DFT results

At the r²SCAN level, stannite Cu2HgGeS4 shows a mean atomic volume of 19.9 A^3/atom. In the lab, it shows a volume of 19.84 Å³/atom (diffraction). At the r2SCAN+rVV10 level, wurtzite-derived Mg2PN3 shows a mean atomic volume of 10.7 A^3/atom. As measured, it has a volume of 10.87 Å³/atom (diffraction). At the r2SCANh level, ordered In0.125Al1.875SiSe [C2] shows a mean atomic volume of 23.6 A^3/atom. According to HSE, α'-strontium orthosilicate has a mean atomic volume of 14.0 A^3/atom. According to r2SCAN+rVV10, Ba3Si4P6 [P2_1/m] has a mean atomic volume of 24.0 A^3/atom. Experimentally, it has a volume of 23.99 Å³/atom (diffraction). At the r2SCAN+U level, titanium(III) oxide [C2/c] shows a mean atomic volume of 10.8 A^3/atom. When Ti2O3 (R-3c) is measured, the volume is 10.44 Å³/atom (diffraction). At the r²SCAN level, ordered Mg0.5Cd0.5Te0.25Se0.75 [C2] shows a mean atomic volume of 29.1 A^3/atom. At the r2SCAN+rVV10 level, IrTe7Se32 [P1] shows a mean atomic volume of 30.1 A^3/atom. According to r²SCAN, Tm3Cu3Bi4 [I-43d] has a mean atomic volume of 22.8 A^3/atom. According to r2SCAN+rVV10, HgInPSe [Pmn21] has a mean atomic volume of 26.9 A^3/atom. At the r²SCAN level, titanium aluminum carbide 312 MAX phase shows a mean atomic volume of 12.7 A^3/atom. At the r2SCAN+rVV10 level, Cr15Ta16O84(SeO4) [R3m] shows a mean atomic volume of 14.0 A^3/atom. According to r²SCAN, BaGdO3 [R-3c] has a mean atomic volume of 16.7 A^3/atom. According to SCAN, Ba4Ta2O9 [P6_3/m] has a mean atomic volume of 17.6 A^3/atom. Experiment gives it a volume of 17.83 Å³/atom (diffraction). At the r2SCAN+rVV10 level, CuInSeS [I2_12_12_1] shows a mean atomic volume of 22.5 A^3/atom. At the r²SCAN level, Pr2Rh5B4 [Fmmm] shows a mean atomic volume of 14.1 A^3/atom. At the HSE level, TiSnO4 [P2/c] shows a mean atomic volume of 10.9 A^3/atom. At the r²SCAN level, Zr3In [Pm-3m] shows a mean atomic volume of 22.3 A^3/atom. Experimentally, it has a volume of 22.18 Å³/atom (diffraction). At the r²SCAN level, smithsonite (zinc carbonate) [R-3c] shows a mean atomic volume of 9.3 A^3/atom. As measured, it has a volume of 9.39 Å³/atom (diffraction). At the HSE level, AgZnGaSe3 [Cm] shows a mean atomic volume of 24.5 A^3/atom. According to r2SCAN+rVV10, chalcostibite-type copper antimony diselenide has a mean atomic volume of 23.5 A^3/atom. At the r²SCAN level, Ir7Zn [Fm-3m] shows a mean atomic volume of 14.1 A^3/atom. According to r2SCAN+rVV10, FeZrCl6 [P-31c] has a mean atomic volume of 24.5 A^3/atom. In experiments on it, the volume is 25.20 Å³/atom (diffraction). At the GGA-PBEsol level, V4As3 [C2/m] shows a mean atomic volume of 14.3 A^3/atom. Measurements on it find a volume of 15.09 Å³/atom (diffraction). According to r²SCAN, KGaSb4 [Pnma] has a mean atomic volume of 33.5 A^3/atom. At the PBE0 level, AuAl31O48 [R3] shows a mean atomic volume of 8.6 A^3/atom. At the r2SCANh level, Mg16MnSn15O48 [R3] shows a mean atomic volume of 11.1 A^3/atom. At the r²SCAN level, LiTmCu4 [F-43m] shows a mean atomic volume of 14.4 A^3/atom. At the r²SCAN level, Mn9Co7 [Pm-3m] shows a mean atomic volume of 11.8 A^3/atom. According to r²SCAN, Mg4Ir7Ge6 [Im-3m] has a mean atomic volume of 15.6 A^3/atom. At the r²SCAN level, bismuth [Fm-3m] (NSP calculation) shows a mean atomic volume of 31.3 A^3/atom. Experiment gives Bi (R-3m) a volume of 35.07 Å³/atom (78 K, diffraction). According to vdW-DF-cx, beta-As2Te3 [R-3m] has a mean atomic volume of 27.4 A^3/atom. Experiment gives As2Te3 (C2/m) a volume of 28.47 Å³/atom (diffraction).